DFT results

Task: estimate the PBEsol result for tetragonal BeCd$_2$STe$_2$ [I$\bar{4}$m2] (remark: without LO-TO splitting).
Answer: top zone-centre optical mode 458 cm⁻¹

Q: What does HSE06 give for tetragonal Ta$_3$Cu$_2$ [I4/mmm] (remark: doubtful: it includes the strain energy of another functional's geometry)?
A: The ΔE$_f$ is 0.04 eV/atom.

Task: estimate the r2SCAN result for hexagonal Ca$_2$NI [P6$_3$/mmc] (biaxial ε$_∥$ = +2%, (10$\bar{1}$0) plane) (remark: without LO-TO splitting).
Answer: top zone-centre optical mode 462 cm⁻¹

Q: What does HSE06 give for orthorhombic K$_2$Na$_2$HfTe$_4$ [C222] (remark: doubtful)?
A: The electron band mass is 0.88 m_e.

Q: What does r2SCAN give for Rh3AsP [I212121] (+2.4% biaxial strain in the (100) plane) (remark: without LO-TO splitting)?
A: The top zone-centre optical mode is 375 cm⁻¹.

Q: What does HSEsol give for trigonal GaAl$_2$PBi$_2$ [P3m1]?
A: The calculated E$_{gap}$ is 0.00 eV.

Task: estimate the revPBE0 result for ZnHg3Te4 [Amm2].
Answer: cell volume per atom 34.1 Å^3/atom

Task: estimate the PBEsol result for La4Pt2SiGe5 [Fmm2].
Answer: cell volume per atom 22.3 Å^3/atom

Q: What does r2SCAN give for orthorhombic Y$_2$RuNiZn [Imm2]?
A: The ΔE$_f$ is -0.43 eV/atom.

Task: estimate the optB88-vdW result for monoclinic ScInTe$_3$ [P2$_1$/m].
Answer: orientationally averaged effective hole mass (harmonic average) 0.301 m_e, G$_H$ 12.37 GPa, polycrystalline Young's modulus (Hill) 32.09 GPa, ν (Hill average) 0.296 and polycrystalline P-wave velocity 2.864 km/s

Q: What does SevenNet-0 (machine-learned potential) give for tetragonal NaAcPH [P4/nmm]?
A: The G$_H$ is 22.76 GPa, the polycrystalline Young's modulus (Hill) is 60.03 GPa, the elastic constant C$_{11}$ is 105.7 GPa, the elastic constant C$_{12}$ is 23.66 GPa, the elastic constant C$_{13}$ is 46.21 GPa and the elastic constant C$_{33}$ is 60.83 GPa.

Q: What does LAK give for tetragonal NbRh$_3$Ge$_2$ [P4/mmm] (remark: doubtful: it includes the strain energy of another functional's geometry)?
A: The ΔE$_f$ is -0.33 eV/atom.

Q: What does PBEsol give for TaCu3 [P-6m2]?
A: The room-temperature resistivity is 22.3 μΩ·cm.

Task: estimate the PBEsol result for orthorhombic Sr$_2$MgSb$_2$ [Cmc2$_1$].
Answer: cell volume per atom 33.0 Å^3/atom

Task: estimate the PET-MAD-S 1.6 (machine-learned potential) result for monoclinic Sc$_4$SbTe$_4$ [C2/m] (-3% uniaxial deformation along [001]).
Answer: min. optical phonon freq. at Γ (imag. as negative) 63.41 cm⁻¹

Q: What does PET-OMat-S (machine-learned potential) give for rhombohedral HgPAs [R3m] (remark: doubtful: it relaxed to a cell whose proportions differ from the given one's by over 8%)?
A: The ΔE$_f$ is 0.04 eV/atom.

Q: What does LDA give for rhombohedral Cd$_2$BiSbO$_6$ [R$\bar{3}$]?
A: The electron band mass is 0.31 m_e.

Q: What does r2SCAN give for tetragonal Rh$_2$NiIn$_4$ [I4/mmm]?
A: The near-Fermi-level density of states (DOS, window half-width ≈ 0.2 eV) is 0.503 states/eV per atom.

Task: estimate the HSE06 result for hexagonal HfAu$_2$ [P6/mmm].
Answer: calculated E$_{gap}$ 0.00 eV

Task: estimate the HSE06 result for L12 FePt$_3$ (biaxial ε$_∥$ = -1.6%, (001) plane) (remark: not the ground state).
Answer: magnetization M 1.32 μ_B/atom
Experimentally, unstrained Fe0.25Pt0.75 (alloy, Fm-3m) has a saturation moment per atom of 0.94 μB (4.2 K, magnetization).

Q: What does MACE-MPA-0+D3(BJ) (machine-learned potential) give for Ba2SrCaTa2O9 [P-3m1]?
A: The ΔE$_f$ is -3.27 eV/atom.

Task: estimate the MACE-MPA-0 (machine-learned potential) result for WCrN [P4/nmm].
Answer: elastic constant C$_{44}$ 45.04 GPa, ν (Hill average) 0.359, polycrystalline P-wave velocity 5.133 km/s, isotropic aggregate V$_S$ 2.404 km/s and Debye temperature from elastic constants 363.1 K

Task: estimate the PBEsol result for tetragonal NaK$_2$I$_3$ [I4/mmm].
Answer: static ε$_r$ 9.2

Task: estimate the r2SCAN result for triclinic ordered Ni$_5$Si$_{0.5}$Ge$_{0.5}$ [P$\bar{1}$] (remark: doubtful).
Answer: ΔE$_f$ -0.19 eV/atom

Task: estimate the PBEsol result for BaMg3Se4 [Pm-3m].
Answer: calculated E$_{gap}$ 0.57 eV

Task: estimate the PET-MAD-S 1.6 (machine-learned potential) result for rhombohedral ordered Mg$_{0.4}$Cd$_{0.2}$Zn$_{0.4}$Te [R3m].
Answer: ΔE$_f$ -0.77 eV/atom

Task: estimate the PET-OMat-S (machine-learned potential) result for orthorhombic Ta$_2$AlCo$_5$ [C222].
Answer: G$_H$ 41.18 GPa, polycrystalline Young's modulus (Hill) 115.7 GPa, Γ-point frequency of the computational cell's topmost phonon branch 369.8 cm⁻¹, enthalpy of mixing ΔH$_{mix}$ from the I4/mmm end members TaAl$_3$ and TaCo$_3$ -43.51 meV/atom, ν (Hill average) 0.404 and polycrystalline P-wave velocity 4.781 km/s

Task: estimate the BEEF-vdW result for orthorhombic CrMo$_2$Si [Ama2].
Answer: near-Fermi-level density of states (DOS, window half-width ≈ 0.4 eV) 0.617 states/eV per atom and enthalpy of mixing ΔH$_{mix}$ from the Pm$\bar{3}$n end members Mo$_3$Si and Cr$_3$Si 47.44 meV/atom

Task: estimate the optB88-vdW result for orthorhombic Au$_3$Sn [Pmmn].
Answer: near-Fermi-level density of states (DOS, window half-width ≈ 0.2 eV) 0.246 states/eV per atom

Task: estimate the TM result for tetragonal Zr$_4$NiPd [P4/mmm].
Answer: calculated E$_{gap}$ 0.00 eV

Q: What does r2SCAN give for cubic VRh [Pm$\bar{3}$m]?
A: The cell volume per atom is 13.9 Å^3/atom.
As measured, VRh (P4/mmm) has a volume of 13.58 Å³/atom (diffraction).

Task: estimate the r2SCAN result for Zr3In3Al2 [P-62m].
Answer: ΔE$_f$ -0.40 eV/atom